Computed values

layered monoclinic GeS$_2$
functional: GGA-PBEsol
cell length a: 6.736 Å
length of lattice vector b: 16.211 Å
cell parameter along the c axis: 11.806 Å
crystallographic angle β: 90.95 degrees
expt.: a = 6.695, b = 16.037, c = 11.423 Å (monoclinic layered, single crystal, 300 K, single-crystal X-ray diffraction, on the paper's own axes)

AlTi4N3 [P63/mmc]
functional: BLYP
cell length a: 3.030 Å
cell parameter along the c axis: 23.637 Å
expt.: a = 2.99, c = 23.37 Å

beta-MgMoO4 [C2/m]
functional: GGA-PBE
cell length a: 10.408 Å
length of lattice vector b: 9.425 Å
cell parameter along the c axis: 7.098 Å
crystallographic angle β: 106.40 degrees

L21 Cu$_2$MnIn
functional: r²SCAN+D3
cell length a: 6.129 Å
expt.: a = 6.186 Å (L2_1 (Heusler))

tetragonal Nb$_5$Ge$_3$
functional: GGA-PBEsol
cell length a: 10.120 Å
cell parameter along the c axis: 5.100 Å
expt.: a = 10.14, c = 5.15 Å (W5Si3 type)

monoclinic RbBiGeS$_4$ [P2$_1$/c, no. 14]
functional: HSE
cell length a: 6.705 Å
length of lattice vector b: 7.001 Å
cell parameter along the c axis: 18.233 Å
crystallographic angle β: 107.85 degrees

P-phase NaNbO$_3$ [Pbcm, no. 57]
functional: HSE
cell length a: 5.503 Å
length of lattice vector b: 5.580 Å
cell parameter along the c axis: 15.429 Å
expt.: a = 3.898 Å (perovskite, on the paper's own axes)

zinc-blende ZnSe [F-43m]
functional: revPBE
cell length a: 5.787 Å
expt.: a = 5.667 Å (zinc blende, 300 K)

monoclinic Pb$_2$VO$_2$(SeO$_3$)$_2$Cl [P2$_1$, no. 4]
functional: GGA-PBEsol
cell length a: 8.338 Å
length of lattice vector b: 5.277 Å
cell parameter along the c axis: 10.652 Å
crystallographic angle β: 111.73 degrees
expt.: a = 8.333, b = 5.317, c = 10.71 Å (single crystal, 293 K, single-crystal X-ray diffraction, on the paper's own axes)

D022 VPt$_3$ [I4/mmm, no. 139]
functional: rVV10
cell length a: 3.927 Å
cell parameter along the c axis: 8.011 Å
expt.: a = 3.861, c = 7.824 Å (diffraction)

rock-salt MgS [Fm-3m]
functional: vdW-DF-cx
cell length a: 5.205 Å
expt.: a = 5.203 Å (powder, X-ray diffraction)

alpha-NiS
functional: GGA-PBE
cell length a: 3.450 Å
cell parameter along the c axis: 5.190 Å
expt.: a = 3.43, c = 5.34 Å (NiAs type, high-temperature form)

half-Heusler MnPtSn
functional: vdW-DF-cx
cell length a: 6.140 Å
expt.: a = 6.264 Å (diffraction)

tetragonal MgH$_2$
functional: GGA-PBEsol
cell length a: 4.478 Å
cell parameter along the c axis: 3.009 Å
expt.: a = 4.517, c = 3.021 Å

L12 PdAu$_3$ [Pm-3m, no. 221]
functional: r²SCAN-L
cell length a: 4.109 Å

pyrite-type SiAs2 [Pa-3]
functional: GGA-PBEsol
cell length a: 6.023 Å
expt.: a = 6.023 Å (diffraction)